First-principles data

Task: estimate the GGA-PBE result for tin lead germanide (SnPbGe2) (space group P3m1).
Answer: average volume per atom 31.4 Å3/atom

Experiment gives HgS (F-43m) a volume of 25.05 Å³/atom (diffraction).
Task: estimate the AM05 result for zinc blende HgS.
Answer: average volume per atom 26.3 Å3/atom

Q: What does LDA give for magnesium zinc sulfide (MgZn2S3) (space group Cm)?
A: The average volume per atom is 19.5 Å3/atom.

In the lab, Ga2S3 (Cc) shows a volume of 21.34 Å³/atom (294 K, diffraction).
Task: estimate the PET-OMAD-S (machine-learned potential) result for monoclinic Ga2S3 (space group Cc).
Answer: average volume per atom 21.3 Å3/atom

Task: estimate the GGA-PBEsol result for intermetallic Sc2PtCdZn2 (space group Amm2).
Answer: average volume per atom 17.3 Å3/atom

Q: What does MACE-MPA-0 (machine-learned potential) give for Y2SSe2 (space group P-6m2)?
A: The average volume per atom is 30.4 Å3/atom.

Task: estimate the vdW-DF-C09 result for Sn3S4Se2 (space group C2/m).
Answer: average volume per atom 24.1 Å3/atom

Task: estimate the PW91 result for SbAs3 (space group R3m).
Answer: average volume per atom 24.5 Å3/atom

Task: estimate the PET-OMat-S (machine-learned potential) result for lithium cobalt arsenide (LiCoAs) (space group P4/nmm).
Answer: average volume per atom 14.3 Å3/atom

Q: What does GGA-PBEsol give for zirconium titanium silicide (ZrTiSi2) (space group Pmn2_1)?
A: The average volume per atom is 15.9 Å3/atom.

In experiments on BiVO4 (Pbcn), the volume is 13.51 Å³/atom (diffraction).
Q: What does GGA-PBEsol give for BiVO4 (space group P4/nbm)?
A: The average volume per atom is 12.5 Å3/atom.

In the lab, CoFe (Pm-3m) shows a volume of 11.66 Å³/atom (diffraction).
Task: estimate the SevenNet-0 (machine-learned potential) result for B2 CoFe.
Answer: average volume per atom 11.5 Å3/atom

Q: What does MACE-MPA-0 (machine-learned potential) give for ScInN2 (space group C2/m)?
A: The average volume per atom is 12.2 Å3/atom.

Task: estimate the LDA result for zinc blende SiGe.
Answer: average volume per atom 21.1 Å3/atom

Task: estimate the PBE+D3(BJ) result for SnSSe (space group Pmn2_1).
Answer: average volume per atom 24.0 Å3/atom

Q: What does MACE-MPA-0 (machine-learned potential) give for CrMo3C2N2 (space group P-3m1)?
A: The average volume per atom is 9.7 Å3/atom.

Q: What does SevenNet-0 (machine-learned potential) give for sodium silver lithium sulfide (Na3AgLi4S4) (space group P-43m)?
A: The average volume per atom is 19.6 Å3/atom.

Q: What does vdW-DF-C09 give for Al2In2BP5 (space group Cm)?
A: The average volume per atom is 20.5 Å3/atom.

Q: What does GGA-PBEsol give for titanium molybdenum nitride (TiMoN) (space group I4_1md)?
A: The average volume per atom is 11.8 Å3/atom.

Task: estimate the GGA-PBE result for GaAlNP (space group R3m).
Answer: average volume per atom 15.9 Å3/atom

Task: estimate the GGA-PBEsol result for TiGeSi (space group F222).
Answer: average volume per atom 14.7 Å3/atom

Q: What does PET-OMAD-S (machine-learned potential) give for SnSi5C2 (space group Cm)?
A: The average volume per atom is 16.2 Å3/atom.

Q: What does r²SCAN give for lithium bismuth oxide (LiBiO3) (space group R-3c)?
A: The average volume per atom is 12.0 Å3/atom.

Task: estimate the GGA-PBEsol result for Ga2BAl3As6 (space group P31m).
Answer: average volume per atom 21.1 Å3/atom